Within PET-OMat-S (machine-learned potential), B3AlP2As2 (R3m) is found to have a ΔH$_f$ of -0.10 eV per atom.

Al4 As3 Ga2 Sb3 (Cm, monoclinic) (sheared by +6.75% between the [100] and [010] axes) was studied in DFT (PBEsol), where its average nearest-neighbor distance ⟨d$_{NN}$⟩ equals 2.500 angstrom, its minimum first-shell distance around Sb equals 2.582 angstrom and its d$_{max}$ from Sb to its first coordination shell equals 2.666 angstrom.

rock-salt SnAs (Fm-3m) was studied in DFT-LDA, where its N(E) within ~0.2 eV of E$_F$ equals 0.300 states/eV per atom, its Fermi-surface average of v$_F$ equals 15.51 10⁵ m/s, its Voigt–Reuss–Hill shear modulus equals 42.36 GPa, its VRH Young's modulus equals 107.2 GPa, its elastic constant C$_{11}$ equals 172.4 GPa and its elastic constant C$_{12}$ equals 27.92 GPa.

C7 Hf1 Ti6 (R$\bar{3}$m, rhombohedral) was studied in DFT (PBE), where its volume equals 10.5 Å3/atom.

Fe1 Ni1 (Pmmn, orthorhombic) was studied in DFT (PBEsol), where its d$_{max}$ from Fe to its first coordination shell equals 2.576 angstrom.

Within MACE-MPA-0 (machine-learned potential), Co3 Fe4 Ni1 (P4/mmm, tetragonal) is found to have a Voigt–Reuss–Hill shear modulus of 87.71 GPa, a VRH Young's modulus of 229.1 GPa, an elastic constant C$_{11}$ of 351.8 GPa, an elastic constant C$_{12}$ of 72.09 GPa, an elastic constant C$_{13}$ of 167.1 GPa and an elastic constant C$_{33}$ of 252.9 GPa.

Hg1 Pb1 S3 Zn1 (P3m1, trigonal) was studied in GLLB-SC, where its electron effective mass m* equals 0.23 m_e.

Within PET-OMAD-S (machine-learned potential), Cl1 Cu1 Ga1 P1 (I2$_1$2$_1$2$_1$, orthorhombic) (biaxially strained by -0.5% in the (001) plane) is found to have a volume of 20.1 Å3/atom.

Within HSE06 hybrid DFT, TiSn2S3Se3 (P3m1) (-1.5% biaxial strain in the (0001) plane) is found to have a calculated band-gap energy of 0.73 eV.

Within DFT (PBEsol), Cr3 Mo3 Si2 (R32, rhombohedral) (uniaxially strained by +1.5% along [0001]) is found to have an a-axis lattice constant of 6.600 angstrom, a c-axis lattice parameter of 8.228 angstrom, a mass density of 8.026 g/cc, an average nearest-neighbor distance ⟨d$_{NN}$⟩ of 2.409 angstrom, a minimum first-shell distance around Cr of 2.347 angstrom and a d$_{max}$ from Cr to its first coordination shell of 2.900 angstrom.

Within PBE+D3(BJ), Pt3 Se10 Ti2 (P$\bar{3}$m1, trigonal) is found to have an a-axis lattice constant of 3.675 angstrom, a c-axis lattice parameter of 26.38 angstrom, a mass density of 7.917 g/cc, an average nearest-neighbor distance ⟨d$_{NN}$⟩ of 2.535 angstrom, a minimum first-shell distance around Ti of 2.577 angstrom and a d$_{max}$ from Ti to its first coordination shell of 2.592 angstrom.

Within DFT (PBEsol), C4 Mo3 Si2 Ti3 (P3m1, trigonal) (biaxially strained by +0.8% in the (0001) plane) is found to have an a-axis lattice constant of 3.064 angstrom, a c-axis lattice parameter of 17.38 angstrom, a mass density of 6.296 g/cc, an average nearest-neighbor distance ⟨d$_{NN}$⟩ of 2.192 angstrom, a minimum first-shell distance around Ti of 2.088 angstrom and a d$_{max}$ from Ti to its first coordination shell of 2.183 angstrom.

Within r2SCAN meta-GGA, cubic sodium bismuthide is found to have a calculated band-gap energy of 0.25 eV. Experiment gives Na3Bi (P63/mmc) a band gap of 0.36 eV (film, 1 layer, 5 K, scanning tunnelling spectroscopy).

In3As2Sb (I-4m2) was studied in DFT (PBEsol), where its a-axis lattice constant equals 4.426 angstrom, its c-axis lattice parameter equals 18.57 angstrom, its mass density equals 5.624 g/cc and its average nearest-neighbor distance ⟨d$_{NN}$⟩ equals 2.681 angstrom.

Within DFT (PBEsol), zinc blende mercury telluride is found to have a mass density of 7.873 g/cc, an average nearest-neighbor distance ⟨d$_{NN}$⟩ of 2.822 angstrom, an a-axis lattice constant of 6.518 angstrom and a mean distance d$_{avg}$ of the 4 nearest atoms from the Te site of 2.822 angstrom. Experimentally, it has a density of 8.079 g/cm³ (single crystal, 290 K) and a = 6.43 Å (zincblende, 298 K).

cubic lanthanum ferrite (Pm$\bar{3}$m, cubic) (under an applied pressure of 5 GPa) was studied in r2SCAN meta-GGA (remark: doubtful), where its maximum spin magnetic moment on a single atom equals 3.480 μB. In experiments on LaFeO3 (Pnma) at ambient pressure, the ordered moment is 3.77 μB (powder, for Fe, time-of-flight neutron diffraction).

Nb1 O6 Pb2 Sn1 (P4/mmm, tetragonal) was studied in DFT (PBE), where its N(E) within ~0.2 eV of E$_F$ equals 0.281 states/eV per atom.

LaYO3 (P3m1) (-3.6% biaxial strain in the (11-20) plane) was studied in B3LYP, where its calculated lowest direct band-gap energy E$_{dir}$ equals 6.174 eV.

Within GW (G0W0 from PBE), rock salt cesium hydride is found to have a calculated lowest direct band-gap energy E$_{dir}$ of 4.224 eV. As measured, CsH (Fm-3m) has a band gap of 4.4 eV (at zero pressure).

Ti2 W3 (C2/m, monoclinic) was studied in DFT (PBEsol), where its mass density equals 13.70 g/cc, its average nearest-neighbor distance ⟨d$_{NN}$⟩ equals 2.718 angstrom, its a-axis lattice constant equals 13.05 angstrom, its unit-cell parameter b equals 4.438 angstrom, its c-axis lattice parameter equals 2.735 angstrom and its conventional unit cell angle β equals 97.93 deg.

N2 Nb1 V1 (P321, trigonal) was studied in MACE-MPA-0 (machine-learned potential), where its ΔH$_f$ equals -0.84 eV per atom.

Within DFT (PBEsol), SiO$_2$ (silica) (C2/c, monoclinic) is found to have a volume of 13.0 Å3/atom. As measured, SiO2 (C2/c) has a volume of 17.22 Å³/atom (diffraction).

Within PW91, Ag1 C2 K1 Mo2 (P$\bar{6}$m2, hexagonal) (uniaxially strained by +1.5% along [0001]) is found to have a N(E) within ~0.2 eV of E$_F$ of 0.640 states/eV per atom, an E$_{strained}$ − E$_{unstrained}$ of 1.786 meV per atom and a stress along the uniaxial loading direction (positive for tension) of 2.391 GPa.

Nb$_2$CAs MAX phase was studied in r2SCAN meta-GGA, where its N(E) within ~0.2 eV of E$_F$ equals 0.327 states/eV per atom.

Hg2SSe (R3m) was studied in DFT (PBE), where its mass density equals 7.360 g/cc, its average nearest-neighbor distance ⟨d$_{NN}$⟩ equals 2.626 angstrom, its a-axis lattice constant equals 4.337 angstrom and its mean distance d$_{avg}$ of the 4 nearest atoms from the Hg site equals 2.658 angstrom.

Al1 La2 O6 Ru1 (P4/mmm, tetragonal) (under an applied pressure of 16 GPa) was studied in PET-OMAD-S (machine-learned potential), where its volume equals 10.7 Å3/atom.

SiC (Cm) was studied in DFT (PBE), where its mass density equals 3.078 g/cc, its average nearest-neighbor distance ⟨d$_{NN}$⟩ equals 1.801 angstrom, its a-axis lattice constant equals 10.50 angstrom, its unit-cell parameter b equals 3.027 angstrom, its c-axis lattice parameter equals 7.870 angstrom and its conventional unit cell angle β equals 120.2 deg. In the lab, SiC (6H, P63mc) shows a density of 3.21 g/cm³.

Within DFT (PBE), Cd1 Mn3 Se4 (P3m1, trigonal) (biaxially strained by +0.8% in the (0001) plane) is found to have a net spin moment of 1.88 μB per atom.

Within DFT (PBE), Hf1 Ni1 Si4 Ti2 (Pm, monoclinic) (remark: doubtful: it includes the strain energy of another functional's geometry) is found to have a ΔH$_f$ of -0.52 eV per atom.

A two-dimensional (2D) nanosheet of VCl$_3$ (vanadium(III) chloride) (biaxial strain ε$_∥$ = +1.2%) was studied in DFT-LDA, where its net spin moment equals 0.50 μB per atom.

Within DFT (PBEsol), a sheet of WSSe (+3% uniaxial strain in its plane, at right angles to a shortest lattice vector, other dimensions held) is found to have an orientationally averaged effective hole mass (harmonic average) of 0.405 m_e, an E$_{strained}$ − E$_{unstrained}$ of 10.59 meV per atom and a uniaxial stress (tension positive) of 3.767 N/m.

YSc3O6 (R3) was studied in LAK, where its calculated band-gap energy equals 5.01 eV.